Computed values

Calculations on Ru2CoNi [Pmmm] with GGA-PBE yield a formation energy from the elements of 0.17 eV per atom.

With GGA-PBE, we obtain for Hf2CoPd3Si4 [C222] a formation energy from the elements of -0.69 eV per atom.

With GGA-PBE, we obtain for MgZn7O8 [R3m] (-1% biaxial strain in the (10-10) plane) an average electron effective mass of 0.16 m0.

With r²SCAN, we obtain for InBSF4 [F-43m] a formation energy from the elements of -2.05 eV per atom.

With PW91, we obtain for Cd2ZnS3 [I-4m2] an elastic constant C33 of 81.86 GPa, an elastic constant C44 of 29.64 GPa, a ν_VRH of 0.345, a longitudinal wave velocity of the polycrystalline aggregate of 4.479 km s⁻¹, a transverse elastic wave velocity in the polycrystal of 2.180 km s⁻¹ and a Debye temperature derived from elastic moduli of 252.3 K.

With r2SCAN+rVV10, we obtain for AsScSeTe2 [R3m] a theoretical band gap of 0.57 eV.

With GGA-PBEsol, we obtain for AuI [F-43m] a cell volume per atom of 32.3 Å³ per atom. Measurements on AuI (P42/ncm) find a volume of 32.48 Å³/atom (diffraction).

With GGA-PBEsol, we obtain for ZnTe [P6_422] (+2.25% biaxial strain in the (0001) plane) a unit-cell parameter a of 4.362 Å, a c-axis length of 9.390 Å, a crystal density of 6.213 g/cm^3, an average nearest-neighbour interatomic distance of 2.684 Å, a min. Te–1NN distance of 2.684 Å and a distance from tellurium to the furthest atom in its first coordination sphere of 2.684 Å. As measured, unstrained ZnTe (zincblende, F-43m) has a density of 5.72 g/cm³ (300 K).

Calculations on VSe2 [P-3m1] with PBE+D3(BJ) (remark: not the ground state) yield a magnetic moment per atom of 0.16 μ_B/atom.

With r²SCAN, we obtain for ScBiAl2O6 [R3] a theoretical band gap of 3.46 eV.

Calculations on GeSnO2 [Cmc21] with HSE06@PBE yield a theoretical Eg^dir of 2.917 eV.

Calculations on HfZrSSe3 [P3m1] with optB88-vdW yield a cell volume per atom of 24.8 Å³ per atom.

Calculations on Hf2Ti6CN3 [C2/m] with PET-MAD-S 1.6 (machine-learned potential) yield a Voigt–Reuss–Hill shear modulus of 102.0 GPa, a VRH Young's modulus of 257.8 GPa, a ν_VRH of 0.264, a longitudinal wave velocity of the polycrystalline aggregate of 6.600 km s⁻¹, a transverse elastic wave velocity in the polycrystal of 3.739 km s⁻¹ and a Debye temperature derived from elastic moduli of 523.2 K.

With GGA-PBEsol, we obtain for Nb3Mo4 [C2/m] an electronic density of states near the Fermi level (within about 0.2 eV) of 0.536 states/eV per atom.

Calculations on Li2NaSb [Fm-3m] (on the lattice of Li2NaBi) with LDA yield an average nearest-neighbour interatomic distance of 2.944 Å and an average distance from the Sb site to its 8 nearest neighbors of 2.944 Å.

Calculations on ScGaN2 [P4/mmm] (-0.8% uniaxial strain along [100]) with r²SCAN yield a c-axis length of 4.419 Å, a crystal density of 5.616 g/cm^3, an average nearest-neighbour interatomic distance of 2.185 Å, a min. Ga–1NN distance of 2.185 Å, a distance from gallium to the furthest atom in its first coordination sphere of 2.210 Å and an average transverse strain of 0.163 %.

Calculations on Ga3Al2NP4 [R3m] with GGA-PBEsol yield a cell volume per atom of 18.4 Å³ per atom.

With PBE+U, we obtain for RbLiMn3O6 [C2] a hole effective mass (harmonic mean over directions) of 2.083 m0 and a max. atomic spin moment ms of 3.808 μB.

Calculations on In3Al2As5 [Cm] with GGA-PBE yield a min. As–1NN distance of 2.479 Å and a distance from arsenic to the furthest atom in its first coordination sphere of 2.687 Å.

With AM05, we obtain for CsTlSnF6 [P3m1] a cell volume per atom of 20.6 Å³ per atom.

Calculations on CuPt-ordered InGaSb2 (-2.4% biaxial strain in the (0001) plane) with GGA-PBE yield an elastic strain energy of 11.14 meV per atom and an average in-plane normal stress (+ tensile, − compressive) of -2.287 GPa.

Calculations on cubic CaF2 (+2% biaxial strain in the (001) plane) with WC yield a wavenumber of the lowest-lying optical phonon at the Brillouin zone centre (negative if imaginary) of 246.1 cm^-1.

With MS2, we obtain for TaCu [R-3m] (remark: doubtful: it includes the strain energy of another functional's geometry) a formation energy from the elements of 0.28 eV per atom.

With GGA-PBE, we obtain for ZnIn [Pmma] a crystal density of 6.861 g/cm^3, an average nearest-neighbour interatomic distance of 2.861 Å, a unit-cell parameter a of 5.448 Å, a b of 3.414 Å, a c-axis length of 4.689 Å and an average distance from the In site to its 12 nearest neighbors of 3.166 Å.